Simulation summary

We ran r²SCAN0 on the Ag_Si defect in Lu2Si2O7 (C2/m, #12) (1 in every 6 substituted) (remark: doubtful: the cell isn't fully relaxed) and found that its computed max. energy gap near EF is 3.449 eV, its computed energy gap between occupied and unoccupied states is 3.449 eV, its total magnetic moment per cell is 1 μ_B and its maximum local spin moment is 0.828 μ_B. In the lab, undoped Lu2Si2O7 (C2/m) shows an optical gap of 7.15 eV (10 K, exciton peak in synchrotron VUV luminescence excitation). When the neutral V_Ca defect in Ir2CaSrSi2 (P4mm, #99) (24-atom host supercell) is calculated with OFR2, the density of states within about 0.4 eV of the Fermi energy is 0.476 states/eV per atom. We ran r²SCAN+rVV10 on the (101) surface of Y6In3O2 (I4/mmm) (9.1 Å film) and found that its surface formation energy is 1.19 J/m². When AlCuAg (P21/m, #11) is calculated with MACE-MPA-0 (machine-learned potential), the enthalpy of formation is -0.09 eV/atom. When Y2ScZn (P4mm) is calculated with vdW-DF2, the density of states within about 0.4 eV of the Fermi energy is 1.338 states/eV per atom. We ran HSE06+D3(BJ) on HfSe2 (C2/m, #12) (remark: doubtful) and found that its electron effective mass m* is 0.37 m0. We ran HSE on Cu5MnGe2 (Amm2, #38) (remark: not the ground state) and found that its density of states within about 0.4 eV of the Fermi energy is 0.213 states/eV per atom, its spin polarization near the Fermi level is -0.43 %, its maximum local spin moment is 4.273 μ_B and its alloy formation enthalpy from the P63/mmc parent compounds Mn3Ge and Cu3Ge is -17.50 meV/atom. When Ni4PtFe (P2/m, #10) is calculated with GGA-PBEsol, the magnetic moment is 0.99 μ_B/atom. When the neutral V_Nb defect in Al2Co4NbTi (P-4m2, #115) (32-atom cell, chemical potentials of the pure elements) is calculated with LDA (remark: doubtful: it includes the strain energy of another functional's geometry), the E_form is 1.72 eV. We ran GGA-PBEsol on HgCd3Se2S2 (Amm2, #38) and found that its average volume per atom is 26.7 Å3/atom. We ran LDA on the (010) surface of YO2 (C2/m) (3.7 Å film) and found that its ionization energy is 4.81 eV. We ran r²SCAN on Au2Cd2TiZr3 (P21/m, #11) and found that its enthalpy of formation is -0.31 eV/atom. When the (100) surface of MgZn4S4Se (Imm2) (7.7 Å film) is calculated with HSE, the surface formation energy is 0.46 J/m². We ran vdW-DF3-opt2 on the neutral Vac_Ge defect in V2Ti2GeSi (P4mm, #99) (24-atom cell, chemical potentials of the pure elements) and found that its E_form is 3.93 eV. We ran GGA-PBEsol on VYbO4 (I41/amd, #141) and found that its unit-cell edge length a is 6.995 Å and its lattice parameter c is 6.171 Å. Experiment gives it a = 7.034, c = 6.243 Å (tetragonal). When the (001) face of Fr5HF4 (I4/m, #87) (t_film = 12.3 Å) is calculated with r²SCAN+D4, the ionization energy is 3.31 eV. When Al2Ta3ZrC2 (P3m1, #156) is calculated with GGA-PBEsol, the average volume per atom is 14.7 Å3/atom. When the (100) face of PdNa2Se2 (Cmc21, #36) (t_film = 7.4 Å) is calculated with SCAN+rVV10, the electron affinity is 3.35 eV. We ran MACE-MPA-0 (machine-learned potential) on GaY3Se6 (Cmc21, #36) and found that its G_VRH is 22.97 GPa, its modulus of elasticity (Hill average) is 59.56 GPa, its maximum phonon frequency at Γ (simulation cell) is 236.0 cm⁻¹, its Poisson's ratio from the Hill-averaged bulk and shear moduli is 0.296, its longitudinal acoustic velocity (polycrystalline average) is 3.958 km/s and its transverse acoustic velocity vT in polycrystalline form is 2.129 km/s. When the P_S defect in a sheet of ZrS2 (1 in every 24 substituted) is calculated with r²SCAN, the vacuum work function is 6.70 eV. We ran optB88-vdW on a neutral Ti-on-W antisite in TiW2NbSe8 (P-6m2) (36-atom cell) and found that its density of states within about 0.4 eV of the Fermi energy is 0.497 states/eV per atom. When the (110) face of Rh3MnZr4 (P4/mmm, #123) (t_film = 6.8 Å) is calculated with HSE, the spin polarization near the Fermi level is -19.50 % and the maximum local spin moment is 4.051 μ_B. We ran MS-B86bl on Pt2Rh2TiScMg2 (P-42m, #111) and found that its density of states within about 0.4 eV of the Fermi energy is 0.500 states/eV per atom. We ran HSE on Cd substituting for Ga (site 2 of 5) in In3Ga5P7As (Cm) (1 in 10) and found that its computed max. energy gap near EF is 1.484 eV and its computed energy gap between occupied and unoccupied states is 0.000 eV. When the (100) face of ThCr2Si2-type Co2SrSi2 (I4/mmm, #139) (t_film = 5.8 Å) is calculated with r²SCAN, the density of states within about 0.2 eV of the Fermi energy is 0.595 states/eV per atom. We ran HSE03 on the neutral Cu_i defect in Cu2AuLa2 (P4/mbm, #127) (30-atom host supercell) and found that its density of states within about 0.4 eV of the Fermi energy is 0.641 states/eV per atom. We ran r²SCAN on Nb2FeB2 (P4/mbm) and found that its unit-cell edge length a is 5.932 Å and its lattice parameter c is 3.248 Å. When the W_Cr defect in Al3CrLa2 (P63/mmc, #194) (1 in every 6 substituted) is calculated with SevenNet-l3i5 (machine-learned potential), the ΔE_sub is 0.22 eV. When the (11-20) surface of LaSF (P-6m2) (12.3 Å film) is calculated with HSE12s, the ionization energy is 5.81 eV. When the Cl_O defect (1-fold site) in a sheet of CuSO4 (1 in every 16 substituted) is calculated with r²SCAN+D3(BJ)-ATM (remark: not the ground state), the ΔE_sub is 1.12 eV. We ran r²SCAN on a neutral In vacancy in Pt5InBi (P4/mmm) (28-atom cell, from the pure elements) and found that its E_form is 2.59 eV. When the Cd_Sn defect in Sn3Pd2RhY3 (P31m, #157) (1 in every 9 substituted) is calculated with GGA-PBEsol, the ΔE_sub is 1.03 eV.